LaI2 (I4/mmm): theory against experiment

Lattice constant c. Experiment gives 13.97 Å (diffraction). Calculations give 13.69 Å with PBE+D3(BJ).

Volume. In the lab it is 35.81 Å³/atom (diffraction). Calculations give 35.2 Å³/atom with vdW-DF3-opt2, 35.84 Å³/atom with PBE+D3, 36.26 Å³/atom with r2SCAN+D3(BJ), 34.73 Å³/atom with PBE+D3(BJ), 36.15 Å³/atom with r2SCAN+rVV10, 34.43 Å³/atom with vdW-DF-cx, 41.5 Å³/atom with DFT-PBE, 35.61 Å³/atom with rev-vdW-DF2 and 38.27 Å³/atom with DFT (r2SCAN).

Band gap. Measurements give 0 eV (metallic, no gap). Calculations give 0.00 eV with revPBE, 0.00 eV with DFT-PBE, 0.00 eV with DFT (r2SCAN), 0.00 eV with PBE+D3(BJ), 0.00 eV with r2SCAN+rVV10, 0.00 eV with PBE+D3, 0.00 eV with rev-vdW-DF2, 0.00 eV with vdW-DF-cx, 0.00 eV with DFT (LDA), 0.00 eV with vdW-DF3-opt2, 0.00 eV with r2SCAN+D3(BJ), 0.00 eV with LDA (VWN) and 0.00 eV with PBEsol+D3(BJ).